Calculated properties

- C4H12Cl2PdS2 in P21/c: r2SCAN+rVV10 average volume per atom 11.2 A^3/atom; vs measured: volume 11.42 Å³/atom (98 K, diffraction)
- TiAgB in R$\bar{3}$m: r2SCAN meta-GGA average volume per atom 13.2 A^3/atom
- Ag3InAl in P21/c: r2SCAN meta-GGA average volume per atom 18.0 A^3/atom
- Mn$_2$SnV$_3$(PO$_4$)$_6$ in P1: r2SCAN+U average volume per atom 12.4 A^3/atom
- C$_{13}$H$_{12}$N$_4$O$_4$ in P2$_1$: r2SCAN+rVV10 average volume per atom 9.2 A^3/atom
- Ti$_4$MnPt$_5$ in Pmmm: r2SCAN meta-GGA average volume per atom 15.2 A^3/atom
- SrAg6Au6 in Immm: r2SCAN meta-GGA average volume per atom 19.4 A^3/atom
- K2TcOCl5 in Pnma: r2SCAN+rVV10 average volume per atom 23.6 A^3/atom
- V6Mn5Ru in Immm: r2SCAN meta-GGA average volume per atom 13.4 A^3/atom
- C$_{12}$H$_{16}$O$_5$ in P$\bar{1}$: r2SCAN+rVV10 average volume per atom 8.6 A^3/atom
- Ca2ZrMoO6 in P-1: r2SCAN+U average volume per atom 12.6 A^3/atom
- Cu$_2$Mn$_3$V(PO$_4$)$_6$ in P1: r2SCAN+U average volume per atom 11.8 A^3/atom